r²SCAN predicts that Co2 Cu3 Zr3 (space group P31m, No. 157) has a density of states within about 0.4 eV of the Fermi energy of 0.781 states/eV per atom. HSE06 gives a neutral Mo vacancy (site 1 of 4) in TiMo7 (space group P2/m) (32-atom cell) a density of states within about 0.4 eV of the Fermi energy of 0.547 states/eV per atom. HSE06+D3(BJ) predicts that the point defect As_Se (site 6 of 8) in Se8 Sn2 Ti1 V1 (space group P1, No. 1) (1 in 16) has a density of states within about 0.4 eV of the Fermi energy of 0.272 states/eV per atom, a near-EF spin polarization of 19.29 %, a total spin magnetic moment of the cell of 2.744 μB and a maximum atom-resolved spin moment of 1.810 μB. LAK predicts that the neutral point defect V_Si in C1 Ge6 Si1 (space group R3m, No. 160) (32-atom cell) has a density of states within about 0.4 eV of the Fermi energy of 0.111 states/eV per atom. MS-PBEl predicts that NbRhCoGa (space group I-4m2) has a density of states within about 0.4 eV of the Fermi energy of 0.535 states/eV per atom. HSE06 predicts that Ge1 Ir2 Mg4 Si1 (space group P-6m2, No. 187) has a density of states within about 0.4 eV of the Fermi energy of 0.203 states/eV per atom. r²SCAN gives Re substituting for Co in B2 CoFe (space group Pm-3m) (1 in 16) a density of states within about 0.4 eV of the Fermi energy of 0.475 states/eV per atom, a near-EF spin polarization of -37.49 %, a total spin magnetic moment of the cell of 74.83 μB and a maximum atom-resolved spin moment of 3.120 μB. LDA gives Mn1 P1 Pt5 (space group P4/mmm, No. 123) a density of states within about 0.4 eV of the Fermi energy of 0.459 states/eV per atom, a near-EF spin polarization of 42.72 %, a maximum atom-resolved spin moment of 3.810 μB, a magnetocrystalline anisotropy energy (positive for an easy axis) of -0.286 meV atom⁻¹, a MCA energy density (+ easy axis, − easy plane) of -3.155 MJ/m³ and an orbital magnetic moment of the most magnetic element of 0.034 μB. In the lab, it shows an ordered moment of 3.051 μB (for Mn, 9 K, powder neutron diffraction). vdW-DF-C09 predicts that a neutral O vacancy (3-fold site) in YWO4 (space group Cmmm) (24-atom cell) has a density of states within about 0.4 eV of the Fermi energy of 0.317 states/eV per atom. HSE06 predicts that C2 Pb1 Sn1 Ti4 (space group P2/m, No. 10) has a density of states within about 0.4 eV of the Fermi energy of 0.468 states/eV per atom, a Hill shear modulus of 65.09 GPa, a Young's modulus E in the Hill approximation of 168.6 GPa, a maximum zone-centre vibrational frequency of the computational cell of 632.9 cm^-1, a mixing energy relative to Ti2CSn and Ti2CPb in the R-3m structure of 3.858 meV atom⁻¹ and a Poisson's ratio (Voigt–Reuss–Hill average) of 0.295. PBEsol gives the point defect Ni_Mg in Mg1 N1 Y2 (space group P63/mmc, No. 194) (1 in 8) a density of states within about 0.4 eV of the Fermi energy of 0.822 states/eV per atom. r²SCAN predicts that S5 Sc6 (space group C2/m, No. 12) has a density of states within about 0.4 eV of the Fermi energy of 0.503 states/eV per atom, a Hill shear modulus of 52.64 GPa, a Young's modulus E in the Hill approximation of 133.4 GPa, a Poisson's ratio (Voigt–Reuss–Hill average) of 0.267, an isotropic aggregate VP of 6.904 km s⁻¹ and an aggregate shear-wave velocity VS of 3.890 km s⁻¹. PBEsol predicts that Al6 Fe5 Ni1 (space group Cmmm, No. 65) has a density of states within about 0.4 eV of the Fermi energy of 0.961 states/eV per atom, a near-EF spin polarization of -44.93 %, a Hill shear modulus of 109.2 GPa, a Young's modulus E in the Hill approximation of 274.4 GPa, a maximum atom-resolved spin moment of 0.776 μB and a Poisson's ratio (Voigt–Reuss–Hill average) of 0.257. AM05 predicts that the neutral point defect V_Ni (site 1 of 3) in Ge1 La2 Ni4 Si3 (space group P-4m2, No. 115) (30-atom cell) has a density of states within about 0.4 eV of the Fermi energy of 0.620 states/eV per atom. r²SCAN predicts that Mo1 Ni2 W1 (space group P4/mmm, No. 123) has a density of states within about 0.4 eV of the Fermi energy of 0.920 states/eV per atom. r²SCAN gives a neutral Pd-on-Ta antisite in TaPd9Ga2 (space group P4/mmm) (48-atom cell) (remark: doubtful: the cells may differ in a second way, such as a distortion that only some of them made, so their differences needn't come from the stated change) a density of states within about 0.4 eV of the Fermi energy of 0.575 states/eV per atom. optPBE-vdW predicts that the neutral point defect V_Y (next to 6 Al, 12 Ni and 2 Y) in Al1 B1 Ni3 Y1 (space group P6/mmm, No. 191) (36-atom cell) has a density of states within about 0.4 eV of the Fermi energy of 0.526 states/eV per atom. r²SCAN+SOC gives the neutral point defect V_Cu (5-fold site) in As4 Ca2 Cu3 Ni1 (space group P-4m2, No. 115) (30-atom cell) a density of states within about 0.4 eV of the Fermi energy of 0.413 states/eV per atom. LDA gives the neutral point defect Au_i in Au1 Mg4 Sn1 (space group R-3m, No. 166) (24-atom cell) a density of states within about 0.4 eV of the Fermi energy of 0.358 states/eV per atom. HSE06 gives Hf1 Si3 Ta4 (space group I4/mcm, No. 140) a density of states within about 0.4 eV of the Fermi energy of 0.475 states/eV per atom. N12 predicts that the neutral point defect V_Si (next to 2 C and 2 Ge) in C2 Ge6 Si7 Sn1 (space group Imm2, No. 44) (32-atom cell) has a density of states within about 0.4 eV of the Fermi energy of 0.244 states/eV per atom. HSE06 gives Au5 Cu1 (space group P-62m, No. 189) a density of states within about 0.4 eV of the Fermi energy of 0.273 states/eV per atom. r²SCAN gives Co substituting for Pd (12-fold site) in La3Pd5Si (space group C2/m) (1 in 20) a density of states within about 0.4 eV of the Fermi energy of 0.495 states/eV per atom, a near-EF spin polarization of -3.09 %, a total spin magnetic moment of the cell of 1.591 μB and a maximum atom-resolved spin moment of 1.709 μB. r²SCAN predicts that Sr3LaAg2Zn2 (space group Cm) has a density of states within about 0.4 eV of the Fermi energy of 0.833 states/eV per atom, a Hill shear modulus of 9.32 GPa, a Young's modulus E in the Hill approximation of 25.45 GPa, a maximum zone-centre vibrational frequency of the computational cell of 130.0 cm^-1, a Poisson's ratio (Voigt–Reuss–Hill average) of 0.365 and an isotropic aggregate VP of 2.931 km s⁻¹. r²SCAN predicts that Co1 Fe3 Ta2 (space group P63/mmc, No. 194) has a density of states within about 0.4 eV of the Fermi energy of 1.014 states/eV per atom, a near-EF spin polarization of 4.40 % and a maximum atom-resolved spin moment of 2.484 μB. HSEsol gives Mg6LaCu2 (space group P4/mmm) a density of states within about 0.4 eV of the Fermi energy of 0.454 states/eV per atom. HSE06 gives Cu4 La1 P3 (space group P4/mmm, No. 123) a density of states within about 0.4 eV of the Fermi energy of 0.255 states/eV per atom. r²SCAN predicts that the point defect K_La in orthorhombic La2CuO4 (1 in 8) (remark: doubtful: the average over energy may be far from the value at the Fermi level itself, and can even change the other way) has a density of states within about 0.4 eV of the Fermi energy of 0.208 states/eV per atom. r²SCAN+SOC gives W substituting for Sc in ScZn2 (space group P-62m) (1 in 9) a density of states within about 0.4 eV of the Fermi energy of 0.456 states/eV per atom. BEEF-vdW predicts that a neutral O vacancy (site 2 of 3) in Mn3TeO8 (space group C2/m) (36-atom cell) (remark: not the ground state) has a density of states within about 0.4 eV of the Fermi energy of 0.234 states/eV per atom, a near-EF spin polarization of 62.11 %, a total spin magnetic moment of the cell of 32.84 μB and a maximum atom-resolved spin moment of 3.715 μB. HSE06 predicts that As4 Be1 Cd1 Pb2 (space group I-42m, No. 121) has a density of states within about 0.4 eV of the Fermi energy of 0.097 states/eV per atom. r²SCAN+rVV10 gives the point defect Zr_Pt in 1T-PtSe2 (space group P-3m1, No. 164) (1 in 9) a density of states within about 0.4 eV of the Fermi energy of 0.220 states/eV per atom.